Simulation summary

Calculations on BaIrGe₃ (Cmcm) with r²SCAN yield a magnetization M of 0.0 μB/atom. With r²SCAN, we obtain for Bi₂(SO₃)(SO₄)₂ (Cc) a ρ_calc of 4.80 g cm⁻³, an energy relative to the most stable decomposition products of 35 meV per atom and an E_coh of 4.20 eV/atom. Calculations on PbSb₂(PO₄)₂(P₂O₇)₂ (R3̄) with r2SCAN+rVV10 yield a magnetization M of 0.0 μB/atom. Calculations on Ca₅Bi₂Mg₂TeI₆(101̄9) (P3m1) with r²SCAN yield a surface energy γ of 0.2 J m-2. With RPBE, we obtain for Ba₂PdGe₂Si(111) (Pmm2) an energy of adsorption of CO (GGA-RPBE) of -0.96 eV. Calculations on CoRu (Pmma) with r²SCAN yield an elastic shear modulus of 132 GPa and a modulus of elasticity in tension of 336 GPa. Calculations on NaTlCaLu₄O₈ (P2/c) with HSE06 yield a computed energy band gap of 4.3 eV. With PBEsol, we obtain for the (10-10) surface of Y2Pt4GaPb (P-3m1) a WF of 3.9 eV. Calculations on ThV₅₃ (Pm3̄m) with PBEsol yield a magnetization M of 0.0 μB/atom. Calculations on CaGdTl₂ (Fm3̄m) with r²SCAN yield a maximum atomic magnetic moment μ_max of 7.21 μB, a volume magnetization μ_0M of 0.00 T, an unsigned degree of spin polarisation at E_F of 0.00 % and a FM stabilisation energy against the most favourable competing order of -19 meV per magnetic atom. Calculations on Hf₅Ru₈In₅(110) (I4/m) with r²SCAN yield a WF of 3.8 eV. Calculations on antiperovskite La₃SnC(310) with r2SCAN+rVV10 yield a WF of 2.6 eV. With HSE06, we obtain for CeThO₄ (R3̄m) a computed energy band gap of 3.5 eV. With the study of a defect (r2SCAN+rVV10, against HSE06's band edges), we obtain for N on O's site in K5AgO2S (P4/mmm) a dopant formation energy ΔE_f at E_F = E_VBM + E_g/2 of 2.99 eV. With r2SCAN+rVV10, we obtain for Ag₅Bi₄Se₄S₅(101) (I4/mmm) (remark: perhaps lowered by a distortion) a surface energy γ of 0.5 J m-2. With r²SCAN, we obtain for SrLa₃Al₄O₁₂ (P4/mmm) a magnetization M of 0.0 μB/atom. Calculations on rock-salt LaO with r2SCAN+rVV10 yield a magnetization M of 0.0 μB/atom. Calculations on ScHfRe3Al (P63mc) with r²SCAN yield a compression modulus of 213 GPa. Calculations on Cu4Al4PSe6Br (F-43m) with a learned potential, on slabs that it relaxed and DFT didn't yield a mean surface energy γ of the equilibrium morphology (slabs relaxed by ML force field, not by DFT) of 0.67 J m-2, an area fraction of the dominant facet family in the Wulff shape (MLIP-relaxed slabs, no DFT relaxation) of 89 %, a Wulff shape flatness (MLIP-relaxed slabs, no DFT relaxation) of 1, a Wulff shape elongation (MLIP-relaxed slabs, no DFT relaxation) of 1 and a Wulff particle sphericity Ψ (surface slabs relaxed by a machine-learning force field, not DFT) of 0.93. Calculations on LiIn₅Se₄S₄ (F4̄3m) with r2SCAN+rVV10 yield an average volume per atom of 24 Å³/atom. With r²SCAN, we obtain for MnCo₁₀B₃(100) (Fm3̄m) a WF of 4.4 eV. With r²SCAN, we obtain for BeTiN2 (P3m1) a ρ_calc of 3.99 g cm⁻³ and an E_coh of 5.94 eV/atom. Calculations on Ta₃Co₂Au₃ (P2/m) with r²SCAN yield an average volume per atom of 16 Å³/atom. When LaCrO3 (Pnma) is measured, the formation enthalpy is -1536 kJ/mol, or -3.184 eV/atom (298.15 K, from solid-state cell emf measured at 875-1175 K). With r²SCAN, we obtain for LaCrO3 (Pnma) a formation energy of -3.2 eV/atom.